According to hybrid DFT (HSE06), a neutral N vacancy (next to 4 Ga) in Ga2Al3N5 (space group I-4m2) (50-atom cell) has a theoretical widest band gap in the vicinity of the Fermi level of 2.156 eV, a theoretical gap between the highest occupied and lowest unoccupied levels of 1.111 eV, a net magnetic moment of the simulation cell (spin only) of 1 Bohr magnetons and a maximum local spin moment of 0.040 Bohr magnetons. Measurements on Al0.6Ga0.4N (alloy, wurtzite, P63mc) find a band gap of 4.72 eV (film, 295 K, optical transmission). At the SCAN+rVV10 level, Cl substituting for F (site 4 of 6) in BaBi2F12 (space group #2) (1 in 24) shows a theoretical widest band gap in the vicinity of the Fermi level of 5.271 eV and a theoretical gap between the highest occupied and lowest unoccupied levels of 2.113 eV. According to PBEsol+D3(BJ), O substituting for N (site 3 of 4) in CaMg2Al2N4 (space group #8) (5% O) has a theoretical widest band gap in the vicinity of the Fermi level of 1.958 eV and a theoretical gap between the highest occupied and lowest unoccupied levels of 0.000 eV. According to hybrid DFT (HSE06), Sn substituting for Hg in CdHgZnS3 (space group #4) (1 in 6) has a theoretical widest band gap in the vicinity of the Fermi level of 1.097 eV and a theoretical gap between the highest occupied and lowest unoccupied levels of 1.097 eV. According to vdW-DF-cx, In2S3 (space group I41md) has a theoretical widest band gap in the vicinity of the Fermi level of 1.967 eV and a theoretical gap between the highest occupied and lowest unoccupied levels of 1.967 eV. When In2S3 (I41/amd) is measured, the band gap is 2.1 eV. According to GW (G0W0 from HSE06), Bi substituting for La in KLaS2 (space group R-3m) (1 in 7) has a theoretical widest band gap in the vicinity of the Fermi level of 4.319 eV and a theoretical gap between the highest occupied and lowest unoccupied levels of 4.319 eV. As measured, KLaS2 (R-3m) has a band gap of 3.82 eV (doped, band edge in photoluminescence excitation). At the hybrid DFT (HSE06) level, a neutral N vacancy (next to 2 Al, 3 In and 1 Sc) in Sc4In3AlN8 (space group Pm) (32-atom cell) shows a theoretical widest band gap in the vicinity of the Fermi level of 1.217 eV and a theoretical gap between the highest occupied and lowest unoccupied levels of 0.000 eV. At the hybrid DFT (HSE06) level, Cd substituting for Zn (next to 4 Te) in Zn3STe2 (space group #21) (1 in 12) shows a theoretical widest band gap in the vicinity of the Fermi level of 1.012 eV and a theoretical gap between the highest occupied and lowest unoccupied levels of 1.012 eV. According to hybrid DFT (HSE06), neutral O in an interstitial position in BeH2 (space group #122) (48-atom cell) has a theoretical widest band gap in the vicinity of the Fermi level of 5.991 eV and a theoretical gap between the highest occupied and lowest unoccupied levels of 5.991 eV. According to DFT (r2SCAN), F substituting for Cl in a sheet of CdClI (1 in 12) has a theoretical widest band gap in the vicinity of the Fermi level of 3.318 eV and a theoretical gap between the highest occupied and lowest unoccupied levels of 3.318 eV. According to hybrid DFT (HSE06), Sn substituting for Al (site 1 of 7) in GaAl7P7As (space group Cm) (1 in 14) has a theoretical widest band gap in the vicinity of the Fermi level of 2.030 eV and a theoretical gap between the highest occupied and lowest unoccupied levels of 0.000 eV. At the hybrid DFT (HSE06) level, Sr substituting for Ba in BaN6 (space group P21/m) (1 in 4) shows a theoretical widest band gap in the vicinity of the Fermi level of 5.100 eV and a theoretical gap between the highest occupied and lowest unoccupied levels of 5.100 eV. According to DD-r2SCANH, Sc2MoO6 (space group P42/mnm) has a theoretical widest band gap in the vicinity of the Fermi level of 3.470 eV and a theoretical gap between the highest occupied and lowest unoccupied levels of 3.470 eV. At the DFT (r2SCAN) level, a neutral O-site vacancy (next to 2 Mg and 4 Zn) in MgZn3O4 (space group #11) (32-atom cell) shows a theoretical widest band gap in the vicinity of the Fermi level of 1.399 eV and a theoretical gap between the highest occupied and lowest unoccupied levels of 1.399 eV. Experimentally, MgZn3O4 (alloy, P63mc) has a band gap of 3.83 eV (film, optical absorption). At the hybrid DFT (HSE06) level, a 2D slab of Pt2SSe3 shows a theoretical widest band gap in the vicinity of the Fermi level of 2.024 eV and a theoretical gap between the highest occupied and lowest unoccupied levels of 2.024 eV. According to optB88-vdW, a neutral Rb-site vacancy in RbGaPH (space group #156) (36-atom cell) has a theoretical widest band gap in the vicinity of the Fermi level of 1.642 eV and a theoretical gap between the highest occupied and lowest unoccupied levels of 0.000 eV. At the optB88-vdW level, WO3 (space group #113) shows a theoretical widest band gap in the vicinity of the Fermi level of 1.254 eV and a theoretical gap between the highest occupied and lowest unoccupied levels of 1.254 eV. Measurements on WO3 (phase not stated) find a band gap of 2.8 eV (orthorhombic). According to hybrid DFT (HSE06), P substituting for Pb in rock-salt PbSe (space group Fm-3m) (1 in 16) has a theoretical widest band gap in the vicinity of the Fermi level of 0.856 eV and a theoretical gap between the highest occupied and lowest unoccupied levels of 0.000 eV. Measurements on undoped PbSe (cubic, Fm-3m) find a band gap of 0.27 eV (300 K). According to hybrid DFT (HSE06), Zn substituting for In (site 2 of 2) in In3Ga5Sb8 (space group #115) (1 in 6) has a theoretical widest band gap in the vicinity of the Fermi level of 0.415 eV and a theoretical gap between the highest occupied and lowest unoccupied levels of 0.000 eV. According to hybrid DFT (HSE06), Al substituting for In (site 3 of 8) in In8P3As5 (space group #156) (1 in 24) has a theoretical widest band gap in the vicinity of the Fermi level of 0.797 eV and a theoretical gap between the highest occupied and lowest unoccupied levels of 0.797 eV. According to hybrid DFT (HSE06), Si substituting for Ge (site 1 of 3) in SrGe2O5 (space group #2) (1 in 8) has a theoretical widest band gap in the vicinity of the Fermi level of 4.437 eV and a theoretical gap between the highest occupied and lowest unoccupied levels of 4.437 eV. According to hybrid DFT (HSE06), P substituting for O (site 5 of 6) in K2Cu3Se4O12 (space group #2) (1 in 24) (remark: doubtful) has a theoretical widest band gap in the vicinity of the Fermi level of 1.908 eV. At the hybrid DFT (HSE06) level, Sb substituting for P in BeGePAs (space group #9) (1 in 8) shows a theoretical widest band gap in the vicinity of the Fermi level of 1.273 eV and a theoretical gap between the highest occupied and lowest unoccupied levels of 1.273 eV. At the DFT-PBEsol level, a neutral As-site vacancy (site 1 of 4) in Ga3BAs4 (space group #1) (32-atom cell) shows a theoretical widest band gap in the vicinity of the Fermi level of 0.336 eV and a theoretical gap between the highest occupied and lowest unoccupied levels of 0.000 eV. At the HISS level, the neutral S self-interstitial in SrSnS3 (space group #63) (30-atom cell) shows a theoretical widest band gap in the vicinity of the Fermi level of 1.615 eV and a theoretical gap between the highest occupied and lowest unoccupied levels of 1.615 eV. At the r2SCAN+D4 level, Ga3AlP4 (space group #2) shows a theoretical widest band gap in the vicinity of the Fermi level of 0.909 eV and a theoretical gap between the highest occupied and lowest unoccupied levels of 0.909 eV. According to DFT (LDA), As substituting for N (site 2 of 4) in Sc5InN6 (space group #47) (1 in 12) has a theoretical widest band gap in the vicinity of the Fermi level of 0.390 eV and a theoretical gap between the highest occupied and lowest unoccupied levels of 0.390 eV. At the r2SCAN+D3(BJ) level, the neutral O self-interstitial in NaGaGeO4 (space group #82) (35-atom cell) shows a theoretical widest band gap in the vicinity of the Fermi level of 3.420 eV and a theoretical gap between the highest occupied and lowest unoccupied levels of 3.420 eV. According to hybrid DFT (HSE06), beta′-LiNiPO4 has a theoretical widest band gap in the vicinity of the Fermi level of 4.851 eV, a theoretical gap between the highest occupied and lowest unoccupied levels of 4.851 eV and a maximum local spin moment of 1.763 Bohr magnetons. Measurements on LiNiPO4 (Pnma) find an optical gap of 5.1 eV (powder, main absorption edge in diffuse reflectance). Measurements on LiNiPO4 (olivine, Pnma) find an ordered moment of 2.2 μB (for Ni). At the HSEsol level, YAgS2 (space group P212121) shows a theoretical widest band gap in the vicinity of the Fermi level of 2.322 eV and a theoretical gap between the highest occupied and lowest unoccupied levels of 2.322 eV. According to r2SCANh, Nb substituting for Ca in CaAl2O4 (space group #11) (1 in 4) has a theoretical widest band gap in the vicinity of the Fermi level of 3.484 eV, a theoretical gap between the highest occupied and lowest unoccupied levels of 1.483 eV, a net magnetic moment of the simulation cell (spin only) of 1 Bohr magnetons and a maximum local spin moment of 0.604 Bohr magnetons. According to DD-RSH-CAM, Zn6Se5Te (space group #156) has a theoretical widest band gap in the vicinity of the Fermi level of 1.764 eV and a theoretical gap between the highest occupied and lowest unoccupied levels of 1.764 eV.